Q: What does DFT-PBEsol give for Fe3CoPt3Ni5 (Pmmm)?
A: The volume is 11.9 A^3/atom.

Q: What does PW91 give for Pt2NiCu9 (P4/mmm) (-1% equibiaxial strain in (110))?
A: The volume is 12.3 A^3/atom.

Q: What does rigid-ion Morse (force field) give for ordered Mg0.25Zn0.75O (P3m1) (-2.4% equibiaxial strain in (0001))?
A: The volume is 11.5 A^3/atom.

Task: estimate the PET-OMat-S (machine-learned potential) result for SiIn (F-43m).
Answer: volume 28.5 A^3/atom

Q: What does PET-OMat-S (machine-learned potential) give for Cu2NiSn (Cmcm) (+1% equibiaxial strain in (001))?
A: The volume is 14.0 A^3/atom.
In the lab, unstrained Cu2NiSn (Fm-3m) shows a volume of 13.26 Å³/atom (diffraction).

Task: estimate the MACE-MPA-0 (machine-learned potential) result for CdCuO2 (R3m) (+1% axial strain in the [0001] direction).
Answer: volume 14.3 A^3/atom

Task: estimate the PET-OMAD-S (machine-learned potential) result for Pt2Pd2GeSi3 (Pm) (+1% equibiaxial strain in (001)).
Answer: volume 15.2 A^3/atom

Task: estimate the PET-OMat-S (machine-learned potential) result for WN (tungsten mononitride) (P6_3mc) (+1.2% equibiaxial strain in (10-10)).
Answer: volume 12.1 A^3/atom
Measurements on unstrained WN (P-6m2) find a volume of 10.23 Å³/atom (diffraction).

Q: What does PET-OMat-S (machine-learned potential) give for CaPd2As2 (I4/mmm) (-3% equibiaxial strain in (001))?
A: The volume is 19.0 A^3/atom.

Q: What does DFT (r2SCAN) give for Pb3ZrTi2O9 (Pmm2) (+1% biaxial strain in the (010) plane)?
A: The volume is 13.7 A^3/atom.

Task: estimate the PBE+D3(BJ) result for AgLaF4 (P-6m2).
Answer: volume 13.2 A^3/atom

Q: What does DFT-PBEsol give for Be12V (I4/mmm) (+0.5% equibiaxial strain in (001))?
A: The volume is 8.4 A^3/atom.

Q: What does SCAN give for delta′-NbN (P63/mmc) (-2% biaxial strain in the (10-10) plane)?
A: The volume is 10.3 A^3/atom.
Experiment gives unstrained NbN (P63/mmc) a volume of 10.55 Å³/atom (diffraction).

Task: estimate the rVV10 result for HgSn2ZnSe4 (P4/nmm).
Answer: volume 28.2 A^3/atom

Q: What does PET-OMat-S (machine-learned potential) give for HfTiZr2O8 (I-42m)?
A: The volume is 11.2 A^3/atom.

Task: estimate the CHGNet 0.3.0 (machine-learned potential) result for ordered Hf0.75Ti0.25N (Pm-3m) (-1.2% axial strain in the [111] direction).
Answer: volume 11.2 A^3/atom

Q: What does SevenNet-0 (machine-learned potential) give for tellurium-I (remark: doubtful: it relaxed to a cell whose proportions differ from the given one's by over 8%)?
A: The volume is 33.0 A^3/atom.
When it is measured, the volume is 34.00 Å³/atom (diffraction).

Q: What does MACE-MPA-0 (machine-learned potential) give for Mg4Zn3O7 (C2/m) (C2/m ordering, 48% unlike pairs)?
A: The volume is 9.9 A^3/atom.

Q: What does SevenNet-0 (machine-learned potential) give for rock-salt RbCl (Fm-3m)?
A: The volume is 37.8 A^3/atom.
When it is measured, the volume is 35.63 Å³/atom (diffraction).

Task: estimate the DFT-PBE result for LaPd5 (P6/mmm) (+1.5% biaxial strain in the (0001) plane).
Answer: volume 19.1 A^3/atom
In the lab, unstrained LaPd5 (P6/mmm) shows a volume of 17.97 Å³/atom (diffraction).

Q: What does DFT (r2SCAN) give for Nb3ZrO8 (Cmmm)?
A: The volume is 10.4 A^3/atom.

Q: What does DFT (r2SCAN) give for CsCl-type TiRu?
A: The volume is 14.5 A^3/atom.
Experiment gives it a volume of 14.47 Å³/atom (diffraction).

Task: estimate the EAM (force field) result for hcp nickel (P6_3/mmc) (initial structure: hcp).
Answer: volume 10.7 A^3/atom
As measured, Ni (Fm-3m) has a volume of 10.94 Å³/atom (diffraction).

Q: What does GFN1-xTB (tight binding) give for ordered Sn0.75Si0.25 (P-6m2)?
A: The volume is 30.4 A^3/atom.